With PBE, we obtain for GeSi7 [P-43m] (-1.5% biaxial strain in the (001) plane) an atomic volume of 20.4 Å³ per atom. In the lab, TaC (Fm-3m) shows a volume of 11.04 Å³/atom (diffraction). With PBEsol, we obtain for TaC [No. 194] an atomic volume of 11.5 Å³ per atom. With PBE0@PBE, we obtain for Cs4HFCl2 [No. 65] a calculated energy band gap of 5.19 eV. Calculations on Be2TaVGa2 [P-6m2] with MACE-MPA-0 (machine-learned potential) yield an elastic tensor component C44 of 141.7 GPa, a VRH Poisson's ratio of 0.237, an aggregate compressional wave velocity V_P of 5.898 km/s, a transverse sound velocity v_t of the polycrystalline aggregate of 3.464 km/s and an elastic Debye temperature θ_D of 489.6 K. In experiments on GaP (F-43m), the smallest direct gap is 2.78 eV (E0 end point of the alloy series). With WC, we obtain for zinc-blende GaP [F-43m] a calculated minimum vertical band gap of 1.705 eV. Calculations on Eu3RhZn10 [No. 47] with PBE+U yield an E_f of -0.22 eV atom⁻¹. Calculations on CdHgSSe [No. 160] with PBEsol (remark: without LO-TO splitting) yield a top zone-centre optical mode of 257 cm-1. With rev-vdW-DF2, we obtain for FeCl2 [No. 12] (biaxial ε_∥ = -1.5%, (001) plane) (remark: not the ground state) a first-shell Cl bond distance (max.) of 2.444 Å and a relative change in the (001) interplanar spacing of 1.023 %. With MACE-MPA-0+D3(BJ) (machine-learned potential), we obtain for In8Se5S3 [P3m1] an elastic tensor component C44 of 9.29 GPa. Calculations on Ru11Pt [Pmm2] (-0.75% uniaxial strain along [100]) with GFN1-xTB (tight binding) yield an atomic volume of 14.4 Å³ per atom. With rev-vdW-DF2, we obtain for Ga2SbBr [No. 187] a calculated energy band gap of 0.00 eV. As measured, unstrained AlSb (F-43m) has a hole mass of 0.4 m_e. With PBE, we obtain for wurtzite AlSb (biaxial ε_∥ = -4.5%, (0001) plane) a m_h* (harmonic average over directions) of 0.213 mₑ, an energy difference ΔE with respect to the unstrained lattice of 47.10 meV per atom and an average in-plane stress (tensile positive) of -5.910 GPa. With PW91, we obtain for Hf2TiN3 [No. 10] an atomic volume of 11.2 Å³ per atom. Experiment gives Na3Sb (P63/mmc) at ambient pressure a volume of 29.48 Å³/atom (diffraction). With r2SCAN, we obtain for hexagonal Na3Sb [P63/mmc] (at 0.5 GPa) an atomic volume of 28.3 Å³ per atom. With PBE0@PBE, we obtain for Hf2SnSiO8 [No. 119] (biaxial ε_∥ = +2%, (001) plane) a calculated minimum vertical band gap of 6.046 eV. Calculations on CdFeF5 [No. 14] with PBE+U yield an E_f of -2.58 eV atom⁻¹.